crystal	symmetry	case	method	mean atomic volume [Å³ per atom]	lab value
Mg1 S3 Zn2	P3m1	-	r2SCAN+D3(BJ)	20.2	-
B2 YZn	Pm-3m	uniaxial strain ε = -3% along [001]	MACE-MPA-0 (machine-learned potential)	22.6	unstrained YZn (Pm-3m): volume 22.56 Å³/atom (diffraction)
C1 Hf2 P1	R-3m	-	MACE-MPA-0 (machine-learned potential)	15.0	-
LuBSe3	R-3c	-	DFT-PBEsol	23.7	-